Measurements on bulk Nb (Im-3m) find a band gap of 0 eV (a metal, no gap).
Task: estimate the r²SCAN result for the (001) facet of Nb (film thickness 16.5 Å).
Answer: calculated band gap 0.00 eV

Q: What does SevenNet-0 (machine-learned potential) give for Hf2TiN3 (R32)?
A: The formation energy is -1.52 eV per atom.

Q: What does PET-OMat-S (machine-learned potential) give for MoNb₂WTa₂C₃N₃ (Cm)?
A: The volume is 10.7 Å³ per atom.

Q: What does HSE06 give for AlScBaB₂O₇ (R3)?
A: The calculated band gap is 6.09 eV.

Task: estimate the PBEsol result for a neutral vacant Se site (next to 3 Fe and 3 Mn) in FeMn₂SSe₂ (P3m1) (calculated in a cell of 24 atoms).
Answer: mean outward shift of the defect site's first shell of neighbours 0.068 Å and largest shift of a host atom 0.504 Å

Q: What does PET-MAD-S 1.6 (machine-learned potential) give for WSiC₂ (R3m)?
A: The formation energy is 0.21 eV per atom.

Q: What does SevenNet-l3i5+D3(BJ) (machine-learned potential) give for Li2TaNbO6 (R-3) (remark: without LO-TO splitting)?
A: The highest zone-center phonon frequency is 876 cm⁻¹.

In experiments on GaSe (P63/mmc), the band gap is 3.5 eV (film, doped, 1 layer, 77 K, scanning tunnelling spectroscopy).
Q: What does GLLB-SC give for an ultrathin sheet of β-GaSe (P6₃/mmc) (layer count 3)?
A: The calculated band gap is 2.23 eV.

Task: estimate the MACE-MPA-0 (machine-learned potential) result for a sheet of NbWS2TeSe.
Answer: energy of mixing from NbWS2Se2 and NbWS2Te2 as such sheets -9.734 meV/atom

As measured, CdS (P63mc) has an electron affinity of 4.5 eV (approximate value).
Task: estimate the HSE06@PBE result for the (110) surface of zinc-blende CdS (F-43m) (8.2 Å film).
Answer: electron affinity 4.13 eV

Task: estimate the r²SCAN result for a neutral Te vacancy (site 1 of 6) in a sheet of Bi3SbTe6 (20-atom cell, from the pure elements) (remark: doubtful: it includes the strain energy of another functional's geometry).
Answer: formation energy 1.55 eV

Task: estimate the LDA result for the (10-10) surface of Al2InGaO6 (P-3m1) (5.4 Å film).
Answer: surface energy 1.21 J/m²